DFT results

Compound  Symmetry  System  Theory  Remark  Result  experimental value
rocksalt HRb  -  -  r2SCAN  -  cell volume per atom 27.0 Å^3/atom  volume = 27.50 Å³/atom (diffraction)
Ag3AsS3  R3c  -  HSE06@PBE  -  computed largest spacing between adjacent energy levels near the Fermi level 1.663 eV; computed HOMO-LUMO energy gap ΔE_HL 1.663 eV  band gap = 2.0 eV (approximate)
HfO4Sn (010) surface  Cmmm  10.2 Å film  PBEsol  -  electron affinity 5.65 eV  -
AsFeS (010) surface  P2_1/c  5.6 Å film  PBE  doubtful  E_vac − E_VBM 4.96 eV  -
AuIn  P4/mmm  (110) surface, 13.4 Å film  revPBE  -  electronic density of states near the Fermi level (within about 0.2 eV) 0.353 states/eV per atom  -
Be2TaVB2  P-6m2  W substituting for V, 1 in 4  PBEsol  -  a-axis lattice constant 3.205 Å; c 6.210 Å; ⟨d⟩ from the doped site to its 12 NNs 2.379 Å; relative change in volume per atom 1.094 %  -
Ge3SiSn2  P3m1  In substituting for Sn (In_Sn) (next to 4 Sn), 1 in 12  revPBE  doubtful  net magnetic moment of the simulation cell (spin only) 0.298 μB; largest atomic spin magnetic moment 0.038 μB  -
c-BP (110) surface  -  16.1 Å film  HSE06@PBE  -  computed VBM–CBM gap 1.20 eV  bulk BP (F-43m): band gap = 2.0 eV (298 K)
Hg3Li (0001) surface  P6_3/mmc  9.4 Å film  optB86b-vdW  -  electronic density of states near the Fermi level (within about 0.2 eV) 0.339 states/eV per atom  -
HfSSe  -  Cl substituting for Se (site 1 of 3) in a sheet, 1 in 9  LDA  -  a-axis lattice constant 3.602 Å; unit-cell edge length b 18.73 Å; z_max − z_min of the atomic positions 3.250 Å; ⟨d⟩ from the doped site to its 3 NNs 2.632 Å; relative variation of the area per atom -1.183 %  -
ordered Al0.25In0.75  I4/mmm  -  PBEsol  doubtful: the cell and its end members may not have kept one structure  ΔH_mix from the I4/mmm end members In and Al 107.5 meV per atom  -
FeCoP2S6  C2  -  LDA  -  computed VBM–CBM gap 0.00 eV  -
ordered Ge0.25Si0.75  C2/m  -  GFN1-xTB (tight binding)  -  cell volume per atom 22.5 Å^3/atom  -
CLaLuO (11-20) surface  R3m  5.3 Å film  revPBE+D3(BJ)  -  E_vac − E_VBM 2.34 eV  -
Hf3ZrN4Cl4  Cm  sheet, 2 layers  PBE+D3(BJ)  -  conduction-band effective mass 0.63 mₑ  -
Bi2Pt3S2  I2_13  Br substituting for S (Br_S), 1 in 8  PBE  -  electronic density of states near the Fermi level (within about 0.4 eV) 0.263 states/eV per atom  -